Within GW (G₀W₀@LDA), barium monoselenide (BaSe) (space group #225) (on the lattice of BaS) is found to have a computed electronic band gap of 2.63 eV. Experimentally, unstrained BaSe (NaCl type, Fm-3m) has a band gap of 3.42 eV (single crystal, 2 K, indirect, X conduction band to Gamma valence band). Within r²SCAN+rVV10, GaAlSb2 (space group #8) (-1.6% uniaxial strain along [001]) is found to have a computed electronic band gap of 0.58 eV. Within GW (G₀W₀@PBE), WMoSeTe2S (space group #156) (+0.5% biaxial strain in the (0001) plane) (remark: doubtful) is found to have a computed electronic band gap of 0.82 eV. Mo2Se3Te (space group #156) (-2.25% biaxial strain in the (0001) plane) was studied in GW (G₀W₀@PBE), where its computed electronic band gap equals 1.05 eV. In experiments on Mo2Se3Te (alloy, P63/mmc), the optical gap is 1.42 eV (1 layer, photoluminescence peak). In2Ga2SeTe3 (space group Fmm2) (at 3 GPa) was studied in LDA, where its computed electronic band gap equals 0.00 eV. Within r²SCAN+D3(BJ), Y2Bi2Se3Te3 (space group Cm) (-3% biaxial strain in the (100) plane) is found to have a computed electronic band gap of 1.32 eV. Within PBE0, α-quartz silicon(IV) oxide is found to have a computed electronic band gap of 8.27 eV. Experiment gives SiO2 (P3221) a band gap of 8.9 eV (α-quartz). InGaPAs (space group R3m) (-0.75% uniaxial strain along [0001]) was studied in r²SCAN, where its computed electronic band gap equals 0.34 eV. InAl3P4 (space group #156) (+3% biaxial strain in the (11-20) plane, other dimensions held) was studied in PBEsol0, where its computed electronic band gap equals 2.65 eV. BaCaTi2O6 (space group #44) (-3% uniaxial strain along [100]) was studied in TASK, where its computed electronic band gap equals 3.16 eV. Fe2AsBr (space group #187) (at 10 GPa) was studied in GGA-PBE, where its computed electronic band gap equals 0.00 eV. Within r²SCAN, IGZO (ZnInGaO4) (space group #160) is found to have a computed electronic band gap of 1.58 eV. In experiments on ZnInGaO4 (R-3m), the band gap is 3.5 eV (single crystal).